Calculated properties

Q: What does PBEsol give for Cs1 F6 Hf1 Rb1 (P3m1)?
A: The cell volume per atom is 18.3 Å^3/atom.

Q: What does PBE+D3(BJ) give for monteponite (CdO)?
A: The cell volume per atom is 13.3 Å^3/atom.
When CdO (Fm-3m) is measured, the volume is 12.94 Å³/atom (diffraction).

Task: estimate the PBE result for V2TaNbO8 (C222) (-4.5% biaxial strain in the (001) plane).
Answer: cell volume per atom 11.9 Å^3/atom

Task: estimate the MACE-MPA-0 (machine-learned potential) result for Ba1 Ge1 Mg1 (P4/nmm).
Answer: cell volume per atom 29.2 Å^3/atom
In the lab, Ba1 Ge1 Mg1 (P4/nmm) shows a volume of 28.42 Å³/atom (diffraction).

Q: What does LDA give for Li2 Na1 Pb1 (Fm3̄m)?
A: The cell volume per atom is 19.9 Å^3/atom.

Q: What does PET-OMat-S (machine-learned potential) give for TaCoAgZn (P4mm) (at 8 GPa)?
A: The cell volume per atom is 14.4 Å^3/atom.

Q: What does rev-vdW-DF2 give for C5 Ge3 (Cm)?
A: The cell volume per atom is 12.7 Å^3/atom.

Task: estimate the SevenNet-0 (machine-learned potential) result for rock-salt BaTe (Fm-3m).
Answer: cell volume per atom 44.3 Å^3/atom
When it is measured, the volume is 42.62 Å³/atom (diffraction).